* La2 N3 Zr1 (space group P-3m1): r²SCAN near-Fermi-level density of states (DOS, window half-width ≈ 0.2 eV) 0.237 states/eV per atom, orientationally averaged unscreened plasma frequency 4.748 eV, ħω_p,ab 4.801 eV, ω$_{p}$ ∥ c 4.642 eV, bulk resistivity × MFP, directional mean 17.08 10⁻¹⁶ Ω m², resistivity–mean free path product in the basal plane 16.82 10⁻¹⁶ Ω m²
* VCr2S6 (space group P-31m): r2SCAN+rVV10 formation enthalpy -0.93 eV/atom
* YHf2Ir2 (space group Fmmm): HSE calculated E$_{g}$ 0.00 eV
* alpha-cristobalite silicon(IV) oxide, +2% biaxial strain in the (100) plane, other dimensions held: r2SCANh calculated minimum direct band gap 7.051 eV [experiment: unstrained SiO2 (P42/mnm): optical gap 8.75 eV (single crystal, 290 K, optical absorption threshold)]
* chalcopyrite CuInSe2 (space group I-42d): N12 formation enthalpy -0.38 eV/atom [experiment: formation enthalpy -0.52 eV/atom]
* Cl1 Cs1 K1 O2 (space group Cm): HSE elastic-constant Debye temperature T$_{D}$ 141.7 K
* La2AgNiSb2 (space group P-6m2): PET-OMat-S (machine-learned potential) (remark: without LO-TO splitting) highest Γ-point phonon frequency 201 cm-1
* Ca1 Zn1 (space group Cmcm): AM05 near-Fermi-level density of states (DOS, window half-width ≈ 0.2 eV) 0.808 states/eV per atom, average electron speed at the Fermi level 4.595 10⁵ m/s